Bi1 Sb1 Sc8 Te6 [Fmm2, orthorhombic]; r2SCAN+SOC; DOS near EF (about ±0.4 eV): 0.604 states/eV per atom
nickel cobalt germanide NiCo5Ge3 [P63/mcm, hexagonal], at 6 GPa; PBEsol+SOC; net spin moment: 0.2 μ_B/atom
C7 Ge8 Si1 [P3m1, trigonal], -0.8% biaxial strain in the (0001) plane; r2SCAN+rVV10; lattice parameter a: 2.899 Å; lattice constant c: 29.52 Å; density: 5.357 g/cm^3; average nearest-neighbor distance: 1.889 Å; d_min(C–first shell): 1.579 Å; first-shell C bond distance (max.): 1.980 Å
antimony sesquioxide (Sb2O3) [R-3c, rhombohedral]; PBE0; calculated minimum direct band gap: 4.075 eV; median optical transition energy E_med: 7.755 eV; vs experiment: Sb2O3 (Pccn): optical gap 3.32 eV (taking the transition as direct, at an unstated temperature, by diffuse reflectance, on a powder)
1T-palladium diselenide [P-3m1, trigonal]; PET-OMAD-S (machine-learned potential) (remark: doubtful: it includes the strain energy of another functional's geometry); heat of formation: -0.3 eV atom⁻¹
F2 Ge1 H3 N1 O1 S1 [P-1, triclinic], at 0.5 GPa; HSE06+D3; lattice parameter a: 5.528 Å; b: 6.839 Å; lattice constant c: 7.194 Å; density: 2.430 g/cm^3; average nearest-neighbor distance: 1.491 Å; average Ge-site bond length (3 nearest neighbors): 1.515 Å
Hf4 S1 Se9 V1 [P3m1, trigonal]; rev-vdW-DF2; calculated Eg: 0.0 eV
Cs2RbLaF6 [Fm-3m]; SOGGA (remark: without LO-TO splitting); highest phonon wavenumber at q = 0 (without LO–TO splitting): 468 cm^-1
Ti2TaRh intermetallic [Ama2, orthorhombic]; SevenNet-0 (machine-learned potential) (remark: without LO-TO splitting); highest phonon wavenumber at q = 0 (without LO–TO splitting): 206 cm^-1
yttrium gallium oxide Y3GaO6 [Cmc21, orthorhombic], +1% biaxial strain in the (001) plane; PBEsol; energy difference ΔE with respect to the unstrained lattice: 2.021 meV/atom; mean in-plane normal stress in the tension-positive convention: 2.692 GPa
Al4Ni3Ag intermetallic [P-4m2, tetragonal]; r2SCAN; DOS near EF (about ±0.2 eV): 0.329 states/eV per atom
palladium chromium telluride Pd2CrTe4 [C2/m, monoclinic], spins parallel; LDA; volume: 22 Å3/atom
titanium tungsten nitride Ti4WN5 [I4/mmm, tetragonal]; PBEsol; volume: 9 Å3/atom
ZrCrAl6 intermetallic [P4/mmm, tetragonal]; PET-OMat-S (machine-learned potential) (remark: without LO-TO splitting); highest phonon wavenumber at q = 0 (without LO–TO splitting): 360 cm^-1
Se2 Te2 V3 [C2/m, monoclinic], spins alternating (010) planes; PBEsol; DOS near EF (about ±0.4 eV): 0.634 states/eV per atom; maximum local spin moment: 1.401 Bohr magnetons; energy relative to the solution obtained from ferromagnetic initial spins: -1.85 meV per V atom
Ge2 Pd3 Si2 Zr1 [Pm, monoclinic], on the lattice of ZrCo3Ge2Si2; HSE06; DOS near EF (about ±0.2 eV): 0.207 states/eV per atom
FeAuBi4 intermetallic [P2/m, monoclinic]; PBEsol; DOS near EF (about ±0.2 eV): 0.566 states/eV per atom; spin polarisation of the electronic states near the Fermi level: -6.76 %; maximum local spin moment: 1.586 Bohr magnetons
B6PAs3Sb2 [P3m1]; PET-OMat-S (machine-learned potential); volume: 15 Å3/atom
As2 Ba4 S1 [Fd-3m, cubic], on the lattice of Ba4P2S; r2SCAN; average nearest-neighbor distance: 3.129 Å; average As-site bond length (6 nearest neighbors): 3.221 Å
NiAgSn2 intermetallic [P21/m, monoclinic], -3% uniaxial strain along [010]; PBEsol; lattice parameter a: 5.571 Å; b: 3.939 Å; lattice constant c: 7.247 Å; density: 9.001 g/cm^3; average nearest-neighbor distance: 2.657 Å; d_min(Sn–first shell): 2.641 Å
Y3Fe2Au intermetallic [P4/mmm, tetragonal]; PBEsol (remark: doubtful: the cell's symmetry or starting geometry may have kept it from a lower structure); min. optical phonon freq. at Γ (imag. as negative): 45.66 cm^-1
Cr1 O8 Si1 Y2 [I-4, tetragonal]; MACE-MPA-0 (machine-learned potential) (remark: without LO-TO splitting); highest phonon wavenumber at q = 0 (without LO–TO splitting): 806 cm^-1
AuCu2Li intermetallic [I-4m2, tetragonal], +2.4% biaxial strain in the (110) plane; HSE06; calculated Eg: 0.0 eV
Ni2Cu [P-3m1]; PBEsol; local orbital moment on the most magnetic species: 0.039 Bohr magnetons